We ran r2SCAN on AsMgPt (space group F$\bar{4}$3m) and found that its crystallographic density D$_x$ is 8.79 g/cm3, its cohesion energy is 4.09 eV atom⁻¹ and its N(E$_F$) is 0.424 per eV per atom.

We ran r2SCAN, against HSE06's band edges on the H$_{\mathrm{i}}$ defect in Ba$_2$BiCaI$_4$Li (space group Cmc2$_1$) and found that its defect donor level below the conduction band edge is 0.69 eV, its defect acceptor level above the valence band edge is 0.68 eV, its deepest defect transition level, from the nearer of the VBM and CBM is 0.68 eV and its defect formation energy of the +1 hydrogen interstitial at the valence band edge with respect to gaseous H$_2$ is 0.67 eV.

We ran r2SCAN on Mg3(BO3)2 (space group Pnnm) and found that its net magnetization is 0.00 μ_B/atom.

When YCr4Al8 (space group I4/mmm) is calculated with r2SCAN, the crystallographic density D$_x$ is 4.04 g/cm3, the energy relative to competing phases is -4 meV per atom, the cohesion energy is 3.91 eV atom⁻¹ and the N(E$_F$) is 0.28 per eV per atom.

We ran r2SCAN on BaO$_3$Po (space group Pnma) and found that its cell volume per atom is 19.8 Å³/atom.

We ran r2SCAN on PbThV2O8 (space group I-4) and found that its energy relative to competing phases is 8 meV per atom.

When BaCu2 (space group P6/mmm) is calculated with PBE, the crystallographic density D$_x$ is 5.82 g/cm3, the energy relative to competing phases is 21 meV per atom, the cohesion energy is 3.01 eV atom⁻¹ and the N(E$_F$) is 0.45 per eV per atom.

When AgKLu$_2$S$_4$ (space group R3m) is calculated with r2SCAN, the conduction-band effective mass is 0.79 m0.

We ran r2SCAN on BaGeNi$_4$ (space group Cmmm) and found that its cell volume per atom is 15.4 Å³/atom.

When As$_2$O$_8$Zn$_3$ (space group R$\bar{3}$m) is calculated with r2SCAN, the cell volume per atom is 10.8 Å³/atom. Experiment gives As2O8Zn3 (P21/c) a volume of 11.87 Å³/atom (diffraction).

When a (001)-oriented surface of CuOSeY (space group P4/nmm) is calculated with the study of adsorption in HSE06 (starting from r2SCAN+rVV10's structures), the HSE06 adsorption energy of CO is -0.53 eV.

When MoO$_6$U (space group R3) is calculated with r2SCAN, the cell volume per atom is 14.9 Å³/atom. In the lab, MoO6U (P21/c) shows a volume of 16.21 Å³/atom (diffraction).

We ran r2SCAN+rVV10 on AlO$_6$SnTa (space group P4$_2$nm) and found that its enthalpy of formation is -2.79 eV atom⁻¹.

When Si: silicon with 1 B and 3 N added, and 3 Si removed, structure a5a2ec is calculated with PBEsol, the net change in energy since the start is 0.85 eV.

When CsMo$_2$O$_8$Sc (space group P$\bar{3}$m1) is calculated with r2SCAN, the crystallographic density D$_x$ is 3.47 g/cm3, the energy relative to competing phases is -27 meV per atom and the cohesion energy is 5.82 eV atom⁻¹.

We ran r2SCAN on Co2Ni3Zn4 (space group P2/m) and found that its crystallographic density D$_x$ is 8.81 g/cm3, its energy relative to competing phases is 69 meV per atom, its cohesion energy is 3.37 eV atom⁻¹ and its N(E$_F$) is 0.50 per eV per atom.

We ran RPBE harmonic vibrations on Pt3Sn/Re/Ir(111), 150 °C and found that its ν$_M$–CO (atop) is 421 1/cm and its C-O stretch freq. (CO, top site) is 2051 1/cm.

When BPd$_9$ (space group Cm) is calculated with r2SCAN (remark: the magnetic order is undecided), the net magnetization is 0.11 μ_B/atom.

We ran PBEsol on TiN: the TiN(001) surface with 1 O, 1 Si, 2 Ti and 2 H added, and 1 N removed, structure 1ecb59 and found that its net change in energy since the start is -1.67 eV.

We ran r2SCAN on CuGaO$_2$:Mg ([Mg] = 10^17.7 cm⁻³, growth temperature 625 °C, anion share 0.5, Cu share 1) and found that its log₁₀ of the valence-band hole concentration in cm⁻³ is 18.87, its acceptor level above the valence band maximum is 0.452 eV and its chemical-potential supersaturation is -1.04 eV.

When Tl7Sm6GaSe14 (space group R-3) is calculated with HSE06 (remark: 4f levels left out), the theoretical band-gap energy (incl. SOC) is 0.76 eV.

We ran r2SCAN on Pt6B2Bi (space group R-3m) and found that its cell volume per atom is 15.6 Å³/atom.

When a (001)-oriented surface of Ir$_2$KSi$_2$ (space group I4/mmm) is calculated with r2SCAN, the surface energy is 0.39 J m-2.

When K$_2$O$_2$Pd (space group Immm) is calculated with HSE06, the theoretical direct band gap is 3.52 eV.